Simulation summary

When InS (Pnnm) is measured, the volume is 23.29 Å³/atom (diffraction).
Q: What does PBE+D3(BJ) give for InS (C2/m)?
A: The volume is 23.0 Å³ per atom.

In the lab, ThN (Fm-3m) shows a volume of 17.01 Å³/atom (diffraction).
Task: estimate the DFT (r2SCAN) result for rock-salt ThN (Fm-3m).
Answer: volume 17.3 Å³ per atom

Q: What does DFT-PBEsol give for silver antimony selenide (AgSbSe₂) (P4/mmm) (under uniaxial strain of +0.75% in the [110] direction)?
A: The volume is 22.7 Å³ per atom.

In the lab, unstrained LiO4V2 (Fd-3m) shows a volume of 10.00 Å³/atom (295 K, diffraction).
Task: estimate the CHGNet 0.3.0 (machine-learned potential) result for LiO₄V₂ (Fd3̄m) (under uniaxial strain of -3% in the [001] direction).
Answer: volume 10.7 Å³ per atom

Task: estimate the DFT-PBEsol result for GeNi₄Si (C2/m).
Answer: volume 12.6 Å³ per atom

Task: estimate the DFT (r2SCAN) result for GaIn₆P₇ (R3m).
Answer: volume 25.0 Å³ per atom

When Br3CsHg (P32) is measured, the volume is 37.04 Å³/atom (296 K, diffraction).
Q: What does PET-OMat-S+D3(BJ) (machine-learned potential) give for Br₃CsHg (P6₃mc)?
A: The volume is 35.5 Å³ per atom.

Q: What does DFT-PBE give for Ba₂Hf₂O₅S (I4/mmm)?
A: The volume is 16.4 Å³ per atom.

Task: estimate the SevenNet-0+D3(BJ) (machine-learned potential) result for HfO₆Pb₂Ti (Pmm2) (under biaxial strain of +1% in the (100) plane).
Answer: volume 13.8 Å³ per atom

Q: What does SevenNet-0 (machine-learned potential) give for AlInO₃ (R3c) (under uniaxial strain of +1% in the [11̄00] direction)?
A: The volume is 10.6 Å³ per atom.

Task: estimate the DFT-PBE result for HfWN2 (P-6m2).
Answer: volume 11.1 Å³ per atom

Q: What does PET-OMat-S (machine-learned potential) give for Mn₂O₆TiZr (R3) (under uniaxial strain of +0.5% in the [11̄00] direction)?
A: The volume is 12.0 Å³ per atom.

Q: What does DFT (LDA) give for C₂Ge₂PbSi₃ (P3m1)?
A: The volume is 17.4 Å³ per atom.

Task: estimate the PET-MAD-S 1.6 (machine-learned potential) result for In2AlAs3 (P3m1).
Answer: volume 26.5 Å³ per atom

In experiments on unstrained ZnO (P63mc), the volume is 11.80 Å³/atom (diffraction).
Q: What does PET-OMAD-S (machine-learned potential) give for wurtzite zinc oxide (P6₃mc) (under uniaxial strain of +2% in the [0001] direction)?
A: The volume is 11.9 Å³ per atom.

Task: estimate the MACE-MPA-0 (machine-learned potential) result for Mg₅O₆Zn (C2/m).
Answer: volume 9.7 Å³ per atom